DFT results

## orthorhombic Ag1 Te1 Tl1 (Pnma)
DFT-r2SCAN results
lattice parameter a: 8.782 Å
length of lattice vector b: 4.912 Å
unit-cell edge length c: 7.930 Å
ρ: 8.540 g/cm³
⟨d$_{NN}$⟩: 2.999 Å
measured: a = 8.754, b = 4.854, c = 7.75 Å (diffraction, on the paper's own axes)

## monoclinic Si6 Ta1 Ti1 V1 (P2), (001) biaxial strain, ε = -2%
DFT-r2SCAN results
lattice parameter a: 4.569 Å
length of lattice vector b: 6.350 Å
unit-cell edge length c: 4.692 Å
ρ: 6.248 g/cm³
⟨d$_{NN}$⟩: 2.473 Å
d$_{min}$(Ta–first shell): 2.554 Å

## orthorhombic Fe1 Ni2 Pt1 (Pmm2), (001) biaxial strain, ε = -3%
DFT-PBE results
lattice parameter a: 3.548 Å
length of lattice vector b: 3.601 Å
unit-cell edge length c: 7.606 Å
ρ: 12.59 g/cm³
⟨d$_{NN}$⟩: 2.512 Å
d$_{min}$(Fe–first shell): 2.491 Å

## rock-salt BaSe (Fm-3m), at 0.5 GPa
DFT-r2SCAN results
lattice parameter a: 6.644 Å
ρ: 4.898 g/cm³
⟨d$_{NN}$⟩: 3.322 Å
d$_{min}$(Ba–first shell): 3.322 Å
first-shell Ba bond distance (max.): 3.322 Å
dilatation ΔV/V: -1.253 %
measured: BaSe (cubic, Fm-3m) at ambient pressure: density 5.02 g/cm³ (298 K); BaSe (rock salt, Fm-3m) at ambient pressure: a = 6.59 Å

## tetragonal Pd2 Ti1 Zn1 (P4/mmm)
DFT-PBEsol results
lattice parameter a: 3.219 Å
unit-cell edge length c: 5.616 Å
ρ: 9.305 g/cm³
⟨d$_{NN}$⟩: 2.673 Å
d$_{min}$(Zn–first shell): 2.672 Å
first-shell Zn bond distance (max.): 2.808 Å

## rhombohedral Ge5 Si4 Sn1 (R3m), (0001) biaxial strain, ε = +2%
DFT-PBEsol results
lattice parameter a: 4.070 Å
unit-cell edge length c: 48.68 Å
ρ: 4.238 g/cm³
⟨d$_{NN}$⟩: 2.423 Å
d$_{min}$(Si–first shell): 2.384 Å
first-shell Si bond distance (max.): 2.464 Å

## Mo1 Re1 Se4, atomically thin sheet, uniaxial strain of +1.5% parallel to the shortest primitive vector
DFT-PBE results
lattice parameter a: 3.294 Å
length of lattice vector b: 5.763 Å
⟨d$_{NN}$⟩: 2.523 Å
thickness between the outermost atoms: 3.546 Å
d$_{min}$(Mo–first shell): 2.547 Å
first-shell Mo bond distance (max.): 2.600 Å

## D022 titanium trialuminide (I4/mmm)
DFT-PBEsol results
lattice parameter a: 3.816 Å
unit-cell edge length c: 8.556 Å
ρ: 3.434 g/cm³
⟨d$_{NN}$⟩: 2.698 Å
d$_{min}$(Ti–first shell): 2.698 Å
first-shell Ti bond distance (max.): 2.866 Å
measured: a = 3.84, c = 8.596 Å (tI8), density 3.4 g/cm³

## trigonal As1 Ga1 In1 N1 (P3m1)
DFT-r2SCAN results
lattice parameter a: 3.767 Å
unit-cell edge length c: 6.180 Å
ρ: 5.981 g/cm³
⟨d$_{NN}$⟩: 2.137 Å
d$_{min}$(As–first shell): 2.381 Å
first-shell As bond distance (max.): 2.643 Å

## trigonal Ge2 Sb1 Sc1 Te5 (P3m1), -1% uniaxial strain parallel to [11$\bar{2}$0]
rev-vdW-DF2 results
lattice parameter a: 4.212 Å
unit-cell edge length c: 17.11 Å
ρ: 6.038 g/cm³
⟨d$_{NN}$⟩: 2.922 Å
d$_{min}$(Sc–first shell): 2.882 Å
first-shell Sc bond distance (max.): 3.023 Å

## InGaAl2O6 (Cm)
DFT-PBEsol results
lattice parameter a: 12.44 Å
length of lattice vector b: 3.086 Å
unit-cell edge length c: 5.843 Å
ρ: 5.072 g/cm³
⟨d$_{NN}$⟩: 1.828 Å
conventional unit-cell parameter β: 102.6 °

## 2H-tungsten diselenide (P6$_3$/mmc), (0001) biaxial strain, ε = +0.8%
PBE+D3(BJ) results
lattice parameter a: 3.307 Å
unit-cell edge length c: 12.75 Å
ρ: 9.400 g/cm³
⟨d$_{NN}$⟩: 2.541 Å
d$_{min}$(W–first shell): 2.541 Å
first-shell W bond distance (max.): 2.541 Å
measured: unstrained WSe2 (2H, P63/mmc): a = 3.282, c = 12.937 Å; unstrained WSe2 (P63/mmc): density 9.32 g/cm³

## orthorhombic Ir2 O8 Ru1 Ti1 (Pmmm)
DFT-PBE results
lattice parameter a: 3.118 Å
length of lattice vector b: 6.447 Å
unit-cell edge length c: 6.449 Å
ρ: 8.472 g/cm³
⟨d$_{NN}$⟩: 1.976 Å
d$_{min}$(Ru–first shell): 1.959 Å

## La2ScTiO6 (P4/mmm), at 4 GPa
DFT-PBE results
lattice parameter a: 3.990 Å
unit-cell edge length c: 7.967 Å
ρ: 6.110 g/cm³
⟨d$_{NN}$⟩: 2.141 Å
d$_{min}$(O–first shell): 1.936 Å
first-shell O bond distance (max.): 2.047 Å

## CuGe2 (I4/mcm), started as Fmmm
DFT-PBEsol results
lattice parameter a: 6.122 Å
unit-cell edge length c: 5.029 Å
ρ: 7.358 g/cm³
⟨d$_{NN}$⟩: 2.594 Å
d$_{min}$(Cu–any atom): 2.515 Å

## rhombohedral Fe1 Ni2 O6 Sb1 (R3), (0001) biaxial strain, ε = +2%
DFT-PBE results
lattice parameter a: 5.211 Å
unit-cell edge length c: 13.55 Å
ρ: 6.111 g/cm³
⟨d$_{NN}$⟩: 1.987 Å
d$_{min}$(O–first shell): 1.958 Å
first-shell O bond distance (max.): 2.214 Å

## hexagonal Al1 B2 N2 P1 (P$\bar{6}$m2), at 1 GPa
PBE+D3(BJ) results
lattice parameter a: 2.986 Å
ρ: 2.389 g/cm³
⟨d$_{NN}$⟩: 1.724 Å
d$_{min}$(N–first shell): 1.724 Å
first-shell N bond distance (max.): 1.724 Å

## rhombohedral Ge2 Pb3 Te5 (R$\bar{3}$m), (10$\bar{1}$0) biaxial strain, ε = -1%
DFT-PBEsol results
lattice parameter a: 4.399 Å
unit-cell edge length c: 53.90 Å
ρ: 7.820 g/cm³
⟨d$_{NN}$⟩: 3.056 Å
d$_{min}$(Pb–first shell): 3.179 Å
first-shell Pb bond distance (max.): 3.201 Å

## hexagonal Al9 Gd1 Lu2 Ni6 (P6/mmm)
PBE+U results
lattice parameter a: 8.975 Å
unit-cell edge length c: 4.052 Å

## tetragonal Bi1 Fe1 O6 Sr2 (I4/mmm)
PBE+U results
lattice parameter a: 5.816 Å
unit-cell edge length c: 8.198 Å

## TiZr2Al (R-3m), +1.6% uniaxial strain along [11-20]
DFT-PBE results
lattice parameter a: 4.824 Å
unit-cell edge length c: 11.77 Å
ρ: 5.341 g/cm³
⟨d$_{NN}$⟩: 2.936 Å
d$_{min}$(Al–first shell): 2.952 Å
first-shell Al bond distance (max.): 2.970 Å

## rhombohedral Hf3 O10 Zr2 (R$\bar{3}$m), at 4 GPa
DFT-PBEsol results
lattice parameter a: 3.546 Å
unit-cell edge length c: 43.43 Å
ρ: 9.249 g/cm³
⟨d$_{NN}$⟩: 2.163 Å
d$_{min}$(O–first shell): 2.154 Å
first-shell O bond distance (max.): 2.191 Å

## monoclinic Al1 As1 In1 Sb1 (Pm)
DFT-PBE results
lattice parameter a: 6.186 Å
length of lattice vector b: 4.371 Å
unit-cell edge length c: 8.762 Å
ρ: 4.745 g/cm³
⟨d$_{NN}$⟩: 2.603 Å
conventional unit-cell parameter β: 90.05 °

## orthorhombic As1 In2 N1 (Pmn2$_1$), (001) biaxial strain, ε = +2.4%
DFT-PBE results
lattice parameter a: 3.961 Å
length of lattice vector b: 7.225 Å
unit-cell edge length c: 6.243 Å
ρ: 5.922 g/cm³
⟨d$_{NN}$⟩: 2.328 Å
d$_{min}$(In–first shell): 2.214 Å

## hexagonal B1 Ga1 N2 (P$\bar{6}$2m), at 1 GPa
r²SCAN+rVV10 results
lattice parameter a: 4.923 Å
unit-cell edge length c: 6.266 Å
ρ: 4.112 g/cm³
⟨d$_{NN}$⟩: 1.558 Å
d$_{min}$(Ga–first shell): 1.771 Å
first-shell Ga bond distance (max.): 1.911 Å

## hexagonal In1 Mn1 O3 (P6$_3$/mmc), NM calculation
DFT-PBEsol results
lattice parameter a: 3.201 Å
unit-cell edge length c: 12.34 Å
ρ: 6.605 g/cm³
⟨d$_{NN}$⟩: 1.958 Å

## rhombohedral Ba1 O6 Ti2 Zr1 (R32), at 6 GPa
DFT-PBEsol results
lattice parameter a: 5.514 Å
unit-cell edge length c: 13.17 Å
ρ: 6.039 g/cm³
⟨d$_{NN}$⟩: 2.032 Å
mean distance between the zirconium site and the 3 closest atoms: 2.057 Å

## trigonal Co1 Ni1 Ru1 Si6 (P3m1)
DFT-PBE results
lattice parameter a: 3.838 Å
unit-cell edge length c: 9.700 Å
ρ: 5.195 g/cm³
⟨d$_{NN}$⟩: 2.334 Å

## monoclinic Cd1 Mg2 S4 Zn1 (Cm)
DFT-PBEsol results
lattice parameter a: 14.62 Å
length of lattice vector b: 3.978 Å
unit-cell edge length c: 6.924 Å
ρ: 3.315 g/cm³
⟨d$_{NN}$⟩: 2.393 Å
conventional unit-cell parameter β: 118.0 °

## trigonal Ga2 In2 S1 Se3 (P3m1), -3% uniaxial strain parallel to [11$\bar{2}$0]
PBE+D3(BJ) results
lattice parameter a: 3.841 Å
unit-cell edge length c: 16.39 Å
ρ: 5.159 g/cm³
⟨d$_{NN}$⟩: 2.524 Å
d$_{min}$(S–first shell): 2.397 Å
first-shell S bond distance (max.): 2.436 Å

## tetragonal Ga2 S2 Te1 (I4$_1$md), (001) biaxial strain, ε = -3.6%
DFT-PBEsol results
lattice parameter a: 6.823 Å
unit-cell edge length c: 10.36 Å
ρ: 4.563 g/cm³
⟨d$_{NN}$⟩: 2.354 Å
d$_{min}$(Ga–first shell): 2.307 Å
first-shell Ga bond distance (max.): 2.542 Å

## monoclinic Co1 Ni1 Si2 (P2$_1$), -3.6% uniaxial strain parallel to [100]
DFT-PBEsol results
lattice parameter a: 4.255 Å
length of lattice vector b: 4.472 Å
unit-cell edge length c: 4.478 Å
ρ: 6.774 g/cm³
⟨d$_{NN}$⟩: 2.285 Å
d$_{min}$(Ni–first shell): 2.287 Å